First-principles data

D022 NbPd3 (I4/mmm), Ca substituting for Nb, 1 in 9 by r2SCAN+SOC → density of electronic states g(E) within roughly 0.4 eV on either side of the Fermi level 0.453 states/eV per atom
GaAlAsSb (Pmc2₁, orthorhombic) by DFT (PBEsol) (remark: without LO-TO splitting) → ω_max(Γ) 349 cm⁻¹
intermetallic Ca₂Mg₄Zn, (0001) surface slab, thickness: approx. 15 Å, indexing: ordered cell, substitution: Ag for outermost Mg by DFT (LDA) (remark: doubtful) → density of electronic states g(E) within roughly 0.2 eV on either side of the Fermi level 0.595 states/eV per atom
BaRh₂B₂ (barium rhodium boride) (I4/mmm, tetragonal), neutral native boron interstitial (Bᵢ), 25-atom simulation cell, with respect to the elemental phases by MACE-MPA-0 (machine-learned potential) → E_form 0.62 eV
(010) Cs₂Cd₂SPo₂ surface (C2/m, monoclinic), film 4.7 angstroms in thickness by hybrid DFT (HSE06) → theoretical smallest direct gap 2.509 eV
Sr2Cu4GeAs3 (P-4m2), neutral As interstitial, 30-atom cell by DFT (PBEsol) → density of electronic states g(E) within roughly 0.4 eV on either side of the Fermi level 0.339 states/eV per atom
intermetallic Mg₄HfAg₅ (P4/mmm, tetragonal) by WC → theoretical band-gap energy 0.00 eV
intermetallic La₂AgZn (Pm, monoclinic) by BEEF-vdW → density of electronic states g(E) within roughly 0.4 eV on either side of the Fermi level 1.271 states/eV per atom
(101̄0) intermetallic Y₃NiIn₃Sn₂ surface (P6̄2m, hexagonal), film 13.0 angstroms in thickness by DFT (r2SCAN) → density of electronic states g(E) within roughly 0.2 eV on either side of the Fermi level 0.449 states/eV per atom
intermetallic Co₅CuAl₆ (Cmmm, orthorhombic), neutral cobalt vacancy (V_Co) (site 2 of 3), 36-atom simulation cell, with respect to the elemental phases by DFT (LDA) (remark: doubtful: it includes the strain energy of another functional's geometry) → E_form 1.26 eV
LaPtGe₃ (lanthanum platinum germanide) (P2/m, monoclinic), (100)-oriented surface, film 12.7 angstroms in thickness by OFR2 → density of electronic states g(E) within roughly 0.2 eV on either side of the Fermi level 0.418 states/eV per atom
intermetallic Sr₂IrPt₃Ga₄ (C222, orthorhombic), gallium-site indium (In_Ga) (site 3 of 3), substituted fraction x = 1/12 by PET-MAD-S 1.6 (machine-learned potential) → substitution energy E_sub 0.74 eV
Pt₆Ge₃Si (C2/m, monoclinic), neutral platinum-on-germanium antisite defect (Pt_Ge) (8-fold site), supercell of 30 atoms by DFT (r2SCAN) → mean outward NN displacement Δr around the defect 0.065 angstrom, largest atomic shift in the host crystal 0.095 angstrom
La2Zn2CdGa2 (C2/m) by hybrid DFT (HSE06) → theoretical band-gap energy 0.00 eV
(112̄0) CaYSeS surface (R3m, rhombohedral), film 9.9 angstroms in thickness by DFT (LDA) → density of electronic states g(E) within roughly 0.2 eV on either side of the Fermi level 0.531 states/eV per atom
Ta4NbIr5 (P4/mmm), (101) surface, 11.3 Å film by hybrid DFT (HSE06) → theoretical band-gap energy 0.00 eV
AgAl (P21/m), (001) surface, 19.9 Å film by DFT (r2SCAN) → mean nearest-neighbour distance 2.677 angstrom, film thickness measured between the outermost atomic centers 18.30 angstrom, shortest interatomic distance 2.616 angstrom
RuPt2 (I4/mmm), (001) surface, 11.7 Å film by rev-vdW-DF2 (remark: doubtful: it includes the strain energy of another functional's geometry) → surface energy γ 1.99 J m⁻²
(0001) intermetallic MnPt₂Al₄ surface (R3̄m, rhombohedral), film 13.5 angstroms in thickness by BEEF-vdW → density of electronic states g(E) within roughly 0.2 eV on either side of the Fermi level 0.491 states/eV per atom, spin polarisation near the Fermi level -68.94 %, max. atomic spin moment ms 2.306 μ_B
RbCl (rubidium chloride) (R3m, rhombohedral), rubidium-site barium (Ba_Rb) (site 1 of 2), substituted fraction x = 1/14 by PET-OMat-S (machine-learned potential) → substitution energy E_sub 0.06 eV
In4S2Se3Te, neutral Te-on-S antisite (site 1 of 2) in a sheet, 20-atom cell by DFT (r2SCAN) (remark: doubtful) → conduction band minimum below the vacuum level 5.39 eV
CsInBr₂ (cesium indium bromide) (C2/c, monoclinic), (001)-oriented surface, film 16.7 angstroms in thickness by optB86b-vdW → conduction band minimum below the vacuum level 2.28 eV
intermetallic TaIr (Pmma, orthorhombic), iridium-site chromium (Cr_Ir) (site 1 of 2), substituted fraction x = 1/12 by DFT (r2SCAN) → cell length a 13.69 angstrom, lattice constant b 2.903 angstrom, c-axis length 4.786 angstrom, average nearest-neighbor distance at the 12-coordinate dopant site 2.843 angstrom, change in average atomic volume -0.058 %
Hf₃Te₂ (hafnium telluride) (I4/mmm, tetragonal) by r2SCAN+D3(BJ) → cell length a 3.682 angstrom, c-axis length 18.21 angstrom, mass per unit volume 10.64 g cm⁻³, mean nearest-neighbour distance 2.937 angstrom, avg. interlayer spacing 9.103 angstrom [measured: a = 3.684, c = 17.901 Å (cell quoted from ICSD entry 75936)]